Tb2SnS5 (Pbam): calculated and measured properties

Density: expt.: 6.002 g/cm³ (orthorhombic, from X-ray cell) | calculated: r2SCAN 5.91 g/cm³; PBE 5.83 g/cm³; r2SCAN+rVV10 5.99 g/cm³
Volume: expt.: 20.64 Å³/atom (293 K, diffraction) | calculated: r2SCAN 20.96 Å³/atom; PBE 21.23 Å³/atom; r2SCAN+rVV10 20.69 Å³/atom